| Compound | Symmetry | System | Theory | Remark | Result | measured |
|---|---|---|---|---|---|---|
| LiV4O5 | Immm | - | DFT (r2SCAN) | - | total magnetic moment per atom 0.0 μB/atom | - |
| LiMn2FeF8 | Immm | - | DFT (PBE) | - | largest atom-resolved magnetic moment 4.00 Bohr magnetons; net magnetization 0.40 T; lowest energy among non-FM spin configurations, referenced to FM -156.1 meV per magnetic atom | - |
| LiB | Pn-3m | - | hybrid DFT (HSE06) | - | calculated smallest valence-to-conduction band separation at the same k-point 1.63 eV | - |
| Sr2MnTcO6 | R-3 | - | DFT (r2SCAN) | - | V/N 12 Å3/atom | - |
| Zr6GeSb2 | P-62m | - | DFT (PBE) | - | ΔH_f -0.7 eV/atom | - |
| KCu2O2 | Cmcm | - | DFT (r2SCAN) | the magnetic order is undecided | total magnetic moment per atom 0.0 μB/atom | - |
| In2GaAl2P5 | I-4m2 | - | r2SCAN+rVV10 | - | volumetric mass density 3.79 g/cm^3; E_compound − E_competing phases 21 meV/atom; cohesive energy (E_coh) 3.87 eV/atom | - |
| BaReO3 | P63/mmc | - | DFT (r2SCAN) | - | largest atom-resolved magnetic moment 1.00 Bohr magnetons; net magnetization 0.00 T; lowest energy among non-FM spin configurations, referenced to FM -304 meV per magnetic atom | - |
| TaW2B3 | Cmcm | ISPIN = 1 | DFT (PBE) | - | ΔH_f -0.5 eV/atom | - |
| beta′-MoO3 | - | - | r2SCAN+U | - | volumetric mass density 4.47 g/cm^3 | MoO3 (orthorhombic, Pnma): density = 4.69 g/cm³ |
| SmAsS | Pnma | - | r2SCAN+rVV10 | - | compression modulus 89 GPa | - |
| FeB | I41/amd | - | DFT (PBE) | - | largest atom-resolved magnetic moment 1.38 Bohr magnetons; net magnetization 0.99 T; absolute spin polarisation at the Fermi level 72 %; lowest energy among non-FM spin configurations, referenced to FM 7 meV per magnetic atom | FeB (Pnma): ordered moment = 1.1 μB (for Fe, 4 K, magnetisation), saturation moment per atom = 0.56 μB (extrapolated to 0 K) |
| Si4BiAs5 | P-3m1 | - | r2SCAN+rVV10 | - | ΔH_f 0.0 eV/atom | - |
| ZrReSi | P-62m | - | DFT (PBE) | - | total magnetic moment per atom 0.0 μB/atom | - |
| Pt2ZnP | P21 | ISPIN = 1 | DFT (r2SCAN) | - | V/N 15 Å3/atom | - |
| MnGe4Te5 | P3m1 | - | DFT (r2SCAN) | - | V/N 30 Å3/atom | - |
| Mn2OCl2 | I-4m2 | - | r2SCAN+U | - | ΔH_f -1.7 eV/atom | - |
| Ti4ReAl3(110) | I4/mmm | - | DFT (r2SCAN) | - | surface formation energy 2.0 J/m^2 | - |
| CsBaCrF6 | P63mc | gap: own, wavelength: 589, thickness: 500 | r2SCAN+U | - | calculated offset of the absorption edge above E_g 0.16 eV; calculated Kane energy at the minimum direct band gap 0.01 eV; polarization-dependent absorption edge shift 0.04 eV; absorption coefficient at 589 nm 0.00 per μm; theoretical maximum solar cell efficiency for a film 500 nm thick 0.0 %; Abbe number (ν_d) 55.5 | - |
| Ag3CoCl8 | R-3 | - | PET-OMat, Reuss's bound at 300 K (on a structure that the potential relaxed and DFT didn't) | - | MLIP-predicted bulk modulus (Reuss average) at 300 K 9 GPa | - |
| TiTaNb | I4mm | - | DFT (PBE) | - | shear modulus μ 29 GPa; Young modulus 81 GPa | - |
| BaHfCl6 | P42/m | - | r2SCAN+rVV10 | - | V/N 31 Å3/atom | - |
| TiCrSi | P-62m | - | DFT (r2SCAN) | - | volumetric mass density 5.11 g/cm^3; cohesive energy (E_coh) 4.83 eV/atom; electronic density of states at the Fermi level N(E_F) 0.32 per eV per atom | - |
| Sc4Ru7SiAs5 | I4mm | - | DFT (r2SCAN) | - | ΔH_f -0.9 eV/atom | - |
| SrCuP | P63/mmc | - | DFT (PBE) | - | volumetric mass density 4.80 g/cm^3; cohesive energy (E_coh) 3.71 eV/atom; electronic density of states at the Fermi level N(E_F) 0.09 per eV per atom | - |
| Rb4N5(N3)I2 | Amm2 | - | r2SCAN+rVV10 | - | V/N 24 Å3/atom | - |
| Nb2VGeB4 | P-6m2 | - | DFT (r2SCAN) | - | ΔH_f -0.7 eV/atom | - |
| K5Co2Fe3O10 | P4 | - | r2SCAN+U | - | largest atom-resolved magnetic moment 3.66 Bohr magnetons; net magnetization 0.04 T; lowest energy among non-FM spin configurations, referenced to FM -75 meV per magnetic atom | - |
| Co2O(PO4) | Imma | - | r2SCAN+U | - | shear modulus μ 71 GPa; Young modulus 186 GPa | - |
| RbMnS2 | C2/m | - | DFT (PBE) | - | ΔH_f -0.8 eV/atom | - |
| wurtzite CuCl | - | - | hybrid DFT (HSE06) | - | calculated smallest valence-to-conduction band separation at the same k-point 2.46 eV | CuCl (F-43m): band gap = 3.4 eV |
| TlFeF4 | P4/mmm | - | r2SCAN+U | - | largest atom-resolved magnetic moment 4.04 Bohr magnetons; net magnetization 0.00 T; lowest energy among non-FM spin configurations, referenced to FM -118 meV per magnetic atom | - |